Calculated properties

DFT (r2SCAN) gives Th3O4NH (P3m1) a bulk elastic modulus of 178 GPa. DFT (PBE) predicts that pyrite-type PbO2 (Pa-3) has a bulk elastic modulus of 131 GPa. When PbO2 (III) is measured, the bulk modulus is 223 GPa. DFT (r2SCAN) predicts that hexagonal GdAuSn (P6_3mc) has a bulk elastic modulus of 84 GPa. r2SCAN+rVV10 predicts that orthorhombic K2SnAs2 (Ibam) has a bulk elastic modulus of 23 GPa. DFT (r2SCAN) gives tetragonal SrLaF4 (P4/mmm) a bulk elastic modulus of 82 GPa. DFT (r2SCAN) predicts that hexagonal ZnMoN2 (P6_3/mmc) has a bulk elastic modulus of 276 GPa. DFT (PBE) gives orthorhombic TmCo2ScO6 (Pmc2_1) a bulk elastic modulus of 208 GPa. DFT (r2SCAN) gives tetragonal LiScO2 (I4_1/amd) a bulk elastic modulus of 131 GPa. DFT (r2SCAN) predicts that cubic ScNi2Zn (Fm-3m) has a bulk elastic modulus of 138 GPa. r2SCAN+rVV10 predicts that rhombohedral AgBiTe2 (R-3m) has a bulk elastic modulus of 56 GPa. DFT (PBE) predicts that orthorhombic Ta3B4 (Immm) has a bulk elastic modulus of 296 GPa. DFT (r2SCAN) gives EuThB4C4 (P4/m) a bulk elastic modulus of 176 GPa. DFT (PBE) predicts that orthorhombic Er2Ir3Si5 (Ibam) has a bulk elastic modulus of 168 GPa. r2SCAN+rVV10 predicts that monoclinic P8Cl (C2/m) has a bulk elastic modulus of 30 GPa. r2SCAN+rVV10 predicts that trigonal LaAlSiTe (P-3m1) has a bulk elastic modulus of 35 GPa. DFT (PBE) gives cubic SrTiO3 (no spin) a bulk elastic modulus of 170 GPa. In the lab, SrTiO3 (cubic, Pm-3m) shows a bulk modulus of 183 GPa (polycrystal, 293 K, isotropic average from single-crystal data). DFT (r2SCAN) gives LaMn2Ge2 (I4/mmm) a bulk elastic modulus of 77 GPa. DFT (PBE) predicts that double perovskite Ba2MgWO6 has a bulk elastic modulus of 122 GPa. In the lab, it shows a bulk modulus of 137 GPa (powder, high-pressure equation of state). DFT (r2SCAN) predicts that CaCo4P3 (P4/mmm) has a bulk elastic modulus of 93 GPa. DFT (r2SCAN) predicts that half-Heusler GdNiSb has a bulk elastic modulus of 95 GPa. DFT (r2SCAN) gives monoclinic Ba2ZnBr4F2 (Pm) a bulk elastic modulus of 28 GPa. r2SCAN+U gives orthorhombic Fe2BTe4O12 (I2_12_12_1) a bulk elastic modulus of 28 GPa. DFT (r2SCAN) predicts that orthorhombic CePtSn (Pnma) has a bulk elastic modulus of 100 GPa. r2SCAN+rVV10 predicts that orthorhombic TaO2Cl (Cmcm) has a bulk elastic modulus of 67 GPa. DFT (r2SCAN) gives cubic VRe3 (Pm-3n) a bulk elastic modulus of 337 GPa. DFT (r2SCAN) gives ScNi3Be2 (P6/mmm) a bulk elastic modulus of 159 GPa. r2SCAN+rVV10 gives tetragonal K2MgF4 (I4/mmm) a bulk elastic modulus of 57 GPa. DFT (r2SCAN) gives Ti6InPb (Fm-3m) (no spin) a bulk elastic modulus of 114 GPa. DFT (r2SCAN) gives Sc2Co2Sn (P4/mbm) a bulk elastic modulus of 98 GPa. DFT (r2SCAN) gives rhombohedral NaCoPt2O6 (R3) a bulk elastic modulus of 69 GPa. DFT (r2SCAN) gives L12 ScPt3 (Pm-3m) a bulk elastic modulus of 219 GPa. DFT (r2SCAN) predicts that Ti4B4O (Pmmm) (no spin) has a bulk elastic modulus of 237 GPa.